{"formula": "HfSnS2Se2", "sg": "Pm, no. 6", "xc": "PBE+D3(BJ)", "lattice constant a [Å]": 5.938, "lattice constant b [Å]": 3.683, "lattice constant c [Å]": 6.526, "density [g/cm³]": 6.043, "mean distance to the nearest neighbour [Å]": 2.589, "β of the conventional cell [°]": 91.28}
{"formula": "calcite-type nickel carbonate", "xc": "DFT-PBE", "lattice constant a [Å]": 4.636, "lattice constant c [Å]": 14.87, "measured": "a = 4.598, c = 14.723 Å (calcite type, 299 K, X-ray diffraction)"}
{"formula": "Ta2V3Si", "sg": "P6_3/mmc, no. 194", "xc": "DFT-PBE", "lattice constant a [Å]": 4.950, "lattice constant c [Å]": 8.382, "density [g/cm³]": 10.14, "mean distance to the nearest neighbour [Å]": 2.602, "shortest distance between two atoms [Å]": 2.415}
{"formula": "ordered GeTe0.5Se0.5", "sg": "Pmc2_1, no. 26", "xc": "rev-vdW-DF2", "lattice constant a [Å]": 4.080, "lattice constant b [Å]": 4.411, "lattice constant c [Å]": 11.59, "density [g/cm³]": 5.602, "mean distance to the nearest neighbour [Å]": 2.639, "mean spacing of the layers [Å]": 5.795}
{"formula": "perovskite gadolinium scandate", "xc": "DFT-PBE", "lattice constant a [Å]": 5.774, "lattice constant b [Å]": 8.015, "lattice constant c [Å]": 5.510, "density [g/cm³]": 6.517, "mean distance to the nearest neighbour [Å]": 2.139, "shortest distance between two atoms [Å]": 2.096, "measured": "a = 5.745, b = 7.931, c = 5.481 Å (orthorhombic perovskite, Pnma setting, powder X-ray diffraction, on the paper's own axes), density 6.638 g/cm³ (perovskite, from unit-cell volume)"}
{"formula": "TiNbRu4Al2", "sg": "P4/mmm, no. 123", "xc": "DFT-r2SCAN", "lattice constant a [Å]": 4.317, "lattice constant c [Å]": 6.106}
{"formula": "infinite-layer CaCuO2", "case": "Ag substituting for Cu, 12.5% Ag doping", "xc": "DFT-PBE", "lattice constant a [Å]": 3.917, "lattice constant c [Å]": 3.196, "mean distance from the doped site to its 4 nearest neighbours [Å]": 2.067, "change in volume per atom [%]": 2.001}
{"formula": "TaSiC2", "sg": "P3m1, no. 156", "case": "N substituting for C (next to 3 Si and 1 Ta), ε_biaxial = +4.5%, strain plane (0001) in the ordered-cell basis, N doping level 25%", "xc": "DFT-PBE", "lattice constant a [Å]": 3.365, "lattice constant c [Å]": 5.302, "mean distance from the doped site to its 4 nearest neighbours [Å]": 2.023, "change in volume per atom [%]": -1.825}
{"formula": "ordered Mg0.5Zn0.5O", "sg": "Pmn2_1, no. 31", "xc": "DFT-PBE", "lattice constant a [Å]": 3.301, "lattice constant b [Å]": 5.672, "lattice constant c [Å]": 5.241}
{"formula": "BaPtSi3", "sg": "I4mm", "case": "K substituting for Ba, 1 in 5", "xc": "DFT-r2SCAN", "lattice constant a [Å]": 4.402, "lattice constant c [Å]": 10.06, "mean distance from the doped site to its 17 nearest neighbours [Å]": 3.345, "change in volume per atom [%]": -1.083}
{"formula": "Zr2Ir", "sg": "I4/mcm, no. 140", "case": "Hf substituting for Zr, sublattice concentration 1/16", "xc": "DFT-PBEsol", "lattice constant a [Å]": 6.458, "lattice constant c [Å]": 5.644, "mean distance from the doped site to its 15 nearest neighbours [Å]": 3.226, "change in volume per atom [%]": -0.114}
{"formula": "NbRu2Al", "sg": "P4/mmm, no. 123", "xc": "DFT (LDA)", "lattice constant a [Å]": 3.062, "lattice constant c [Å]": 6.024}